Calculated properties

## TaNb2MoAl12 [Pmmm]
SCAN results
average DOS within approximately ±0.4 eV of the Fermi level: 0.243 states/eV per atom

## Nb2CN [P3m1], (11-20) surface, 9.8 Å film
PBEsol results
specific surface energy: 1.7 J/m²

## Al3As2Sb [Imm2], neutral Sb antisite on the As site, 30-atom simulation cell
PBE0@PBE results
calculated max. energy gap near E_F: 2.279 eV
calculated E_LUMO − E_HOMO: 2.279 eV

## alpha-cristobalite SiO2 [P41212], (001) surface, 5.3 Å film
HSE06@PBE results
calculated min. direct gap: 5.145 eV
measured: bulk SiO2 (P42/mnm): optical gap = 8.75 eV (single crystal, 290 K, optical absorption threshold)